Computed values

compound; symmetry; theory; volume [Å3/atom]; measured
lithium orthovanadate (Li3VO4); No. 218; r2SCAN+U; 10; Li3VO4 (Pmn21): volume = 10.65 Å³/atom (diffraction)